Computed values

As measured, unstrained CaF2 (Fm-3m) has a volume of 13.58 Å³/atom (diffraction). Calculations on CaF2 (space group Fm-3m) (+1% biaxial strain in the (110) plane) with r²SCAN yield a V/N of 14 Å3/atom.
With PET-OMat-S (machine-learned potential), we obtain for InTi2 (space group Cmcm, #63) (under biaxial strain of -1.5% in the (001) plane) a V/N of 18 Å3/atom.
In the lab, unstrained O2Ti (I41/amd) shows a volume of 11.36 Å³/atom (diffraction). Calculations on anatase (O2Ti) (under biaxial strain of +1.6% in the (001) plane) with GFN1-xTB (tight binding) yield a V/N of 10 Å3/atom.
When GeP (C2/m) is measured, the volume is 20.75 Å³/atom (90 K, diffraction). Calculations on tetragonal GeP with mBEEF yield a V/N of 18 Å3/atom.